Computed values

Formula & Symmetry & Functional & Result & observed \\
\hline
CsSb2F7 & Fmm2 & r2SCAN meta-GGA & volume 20 Å³ per atom & CsSb2F7 (C2/c): volume = 18.58 Å³/atom (diffraction) \\
CaZn(SCN)4 & P-1 & r2SCAN meta-GGA & volume 20 Å³ per atom & - \\
Br3Cl & Pmmn & r²SCAN+rVV10 & calculated band gap 1.7 eV & - \\
ScZrCd2 & Pm-3m & r2SCAN meta-GGA & spin polarisation of the current, negative for the minority spin -25 %; lowest plasma frequency of any direction 2.58 eV; highest plasma frequency of any direction 2.58 eV; resistivity times mean free path 25.3 10⁻¹⁶ Ω m²; resistivity times mean free path, along the best axis 25.3 10⁻¹⁶ Ω m²; resistivity times mean free path, along the worst axis 25.3 10⁻¹⁶ Ω m² & - \\
Ni3GaAl3Si2 & I-4m2 & r2SCAN meta-GGA & least plasma energy over polarisations 6.47 eV; share of sunlight that a flat surface absorbs 31 %; plasmonic quality −ε1/ε2 at 633 nm 1.35; reflectance at 633 nm 62 %; transmittance of daylight through a film 10 nm thick 59 % & - \\
GaGeSe & R-3m & r²SCAN+rVV10 & energy of formation -0.4 eV per atom & - \\
Li2TiO3 & Imm2 & r2SCAN meta-GGA & electronic permittivity by r2SCAN 4.58 & - \\
Tl3AsSe3 & R3m & r²SCAN with spin-orbit coupling & Rashba coefficient of the valence edge in r2SCAN 0.47 eV Å; valley splitting of the valence edge in r2SCAN 0.000 meV & - \\
KLiTe & P4/nmm & HSE06 hybrid DFT & calculated least direct gap 3.28 eV & - \\
MgZnO2 & F-43m & r²SCAN+rVV10 & energy of formation -2.3 eV per atom & - \\
MoH2 & Fm-3m & r2SCAN meta-GGA & net moment 0.0 μB per atom & - \\
pyrite-type ZnSe2 & Pa-3 & HSE06 hybrid DFT & calculated least direct gap 2.00 eV & - \\
Sr2ScAsS2 & I4/mmm & HSE06 hybrid DFT & calculated least direct gap 0.81 eV; density 3.99 g/cm³ & - \\
La2Re2I & P63/mmc & phonons alone in r²SCAN, at 300 K & mean free path of electrons at 300 K in r2SCAN 3.0 nm & - \\
Li2PoCl6 & P-31m & r2SCAN meta-GGA & density 3.47 g/cm³; energy above competing phases 15 meV/atom; cohesive energy 2.84 eV/atom & - \\
BaMg2Cd4 & I4/mmm & r²SCAN+rVV10, from the optical spectrum & plasma energy of the free electrons 4.65 eV & - \\